Experimentally, NaNbO3 (Pbcm) has a volume of 11.92 Å³/atom (diffraction). WC predicts that tetragonal sodium niobium oxide (P4mm) has a volume of 12.4 Å³ per atom.
MACE-MPA-0 (machine-learned potential) gives Mn5Fe (Cmmm) a formation energy of 0.00 eV per atom.
r²SCAN+rVV10 predicts that cubic TiTaRe$_4$ (F$\bar{4}$3m) has a density of states within about 0.4 eV of the Fermi level of 1.062 states/eV per atom.
PBEsol gives La2AgAuO4 (P-1) (1 + 1 superlattice) a formation energy of -2.24 eV per atom.
rev-vdW-DF2 predicts that a sheet of GaTeSiAs (two layers, parallel, Te over Si) (remark: doubtful) has an ionization energy of 5.41 eV.
r²SCAN gives cubic TiPdNiAl (F$\bar{4}$3m) a volume of 13.8 Å³ per atom.
PET-MAD-S 1.6 (machine-learned potential) predicts that hexagonal Cu$_2$SnSb (P$\bar{6}$m2) has a formation energy of 0.01 eV per atom.
In the lab, SnSe2 (P-3m1) shows a volume of 25.73 Å³/atom (diffraction). HSE06 predicts that tetragonal tin(IV) selenide (I$\bar{4}$2d) has a volume of 33.5 Å³ per atom.
PBEsol predicts that Pb3SnSe2Te2 (Cm) has a formation energy of -0.42 eV per atom.
r²SCAN predicts that rhombohedral Ti$_2$Fe$_3$As$_2$ (R3m) has a volume of 12.9 Å³ per atom.
PET-OMat-S (machine-learned potential) predicts that orthorhombic Fe$_3$Co$_3$Pt$_2$ (Pmm2) (1 + 1 superlattice) has a volume of 11.6 Å³ per atom.
r²SCAN gives La2Ni4InPb (Pmm2) (1 + 1 superlattice) a formation energy of -0.41 eV per atom.